Computed values

DFT (LDA) run on ordered ScIn0.5Al0.5O3 (space group R3), R3 order with 23% unlike pairs finished: density = 5.026 g/cm³, mean distance to the nearest neighbour = 1.979 Å, lattice constant a = 5.168 Å, lattice constant c = 28.08 Å
DFT-PBEsol run on BC8 tin finished: density = 6.284 g/cm³, mean distance to the nearest neighbour = 2.850 Å, lattice constant a = 7.947 Å, mean distance from the Sn site to its 4 nearest neighbours = 2.851 Å; vs lab value: Sn (phase not stated): density = 7.3 g/cm³ (293 K, higher of two allotrope values)
DFT-PBEsol run on GePbO2 (space group P4mm), at 3 GPa finished: density = 8.632 g/cm³, mean distance to the nearest neighbour = 2.112 Å, mean distance from the Ge site to its 4 nearest neighbours = 2.038 Å
DFT (LDA) run on SbAlPAs (space group R3m) finished: density = 4.085 g/cm³, mean distance to the nearest neighbour = 2.456 Å, lattice constant a = 3.863 Å, lattice constant c = 24.03 Å, mean distance from the Sb site to its 4 nearest neighbours = 2.856 Å
DFT-PBEsol run on PbSi5C3Ge3 (space group Pm) finished: density = 5.107 g/cm³, mean distance to the nearest neighbour = 2.081 Å, lattice constant a = 8.044 Å, lattice constant b = 3.042 Å, lattice constant c = 8.360 Å, β of the conventional cell = 107.0 °
DFT-PBE run on strontium titanium tin oxide (Sr2TiSnO6) (space group P4/mmm) finished: density = 5.572 g/cm³, mean distance to the nearest neighbour = 2.143 Å, lattice constant a = 4.033 Å, lattice constant c = 8.022 Å, mean distance from the Ti site to its 6 nearest neighbours = 1.987 Å
rev-vdW-DF2 run on tungsten tin selenide (WSnSe4) (space group Pmn21) finished: density = 6.968 g/cm³, mean distance to the nearest neighbour = 2.553 Å, lattice constant a = 3.588 Å, lattice constant b = 6.921 Å, lattice constant c = 11.87 Å, mean distance from the Se site to its first shell of neighbours = 2.643 Å
DFT-PBEsol run on manganese (space group Fm-3m) finished: density = 8.811 g/cm³, mean distance to the nearest neighbour = 2.446 Å, lattice constant a = 3.460 Å, mean distance from the Mn site to its 12 nearest neighbours = 2.446 Å; vs lab value: Mn (α, A12, I-43m): density = 7.43 g/cm³ (293 K)
PBE+D3(BJ) run on SbAlSe2Te (space group R3m) finished: density = 5.694 g/cm³, mean distance to the nearest neighbour = 2.733 Å, lattice constant a = 3.949 Å, lattice constant c = 28.14 Å, mean distance from the Al site to its 6 nearest neighbours = 2.719 Å
DFT-r2SCAN run on hexagonal YAlO3 (space group P63/mmc), at 4 GPa finished: density = 4.726 g/cm³, mean distance to the nearest neighbour = 1.917 Å, shortest distance from Al to another atom = 1.791 Å; vs lab value: YAlO3 (Pnma) at ambient pressure: density = 5.37 g/cm³ (298 K, Ce-activated)
DFT-PBE run on zinc oxide (space group P63mc) finished: density = 5.487 g/cm³, mean distance to the nearest neighbour = 1.999 Å, lattice constant a = 3.268 Å, lattice constant c = 26.63 Å, mean distance from the O site to its 4 nearest neighbours = 2.000 Å; vs lab value: ZnO (zincite, P63mc): density = 5.6 g/cm³
r2SCAN+rVV10 run on AlBN2 (space group P-6m2) finished: density = 2.463 g/cm³, mean distance to the nearest neighbour = 1.654 Å, lattice constant a = 2.864 Å, lattice constant c = 6.244 Å, mean distance from the Al site to its 3 nearest neighbours = 1.654 Å
DFT-PBE run on HfTiSbP (space group P-3m1), P3m1 order with 10% unlike pairs finished: density = 8.094 g/cm³, mean distance to the nearest neighbour = 2.598 Å
DFT-PBEsol run on InGa2Sb2As (space group Imm2) finished: density = 5.567 g/cm³, mean distance to the nearest neighbour = 2.603 Å, lattice constant a = 4.306 Å, lattice constant b = 4.326 Å, lattice constant c = 18.34 Å, mean distance from the Sb site to its 4 nearest neighbours = 2.676 Å
DFT-r2SCAN run on rock-salt AgCl (space group Fm-3m), started as P21/m finished: density = 5.584 g/cm³, mean distance to the nearest neighbour = 2.772 Å, lattice constant a = 5.545 Å, shortest distance from Ag to another atom = 2.772 Å; vs lab value: density = 5.56 g/cm³ (cerargyrite, given as specific gravity), a = 5.55 Å (298 K)
rev-vdW-DF2 run on tetragonal iron telluride (space group P4/nmm) finished: density = 7.200 g/cm³, mean distance to the nearest neighbour = 2.566 Å, lattice constant a = 3.616 Å, lattice constant c = 6.472 Å, shortest distance from Fe to another atom = 2.557 Å; vs lab value: density = 6.8 g/cm³, a = 3.82, c = 6.28 Å (tetragonal PbO-type, 300 K, powder XRD)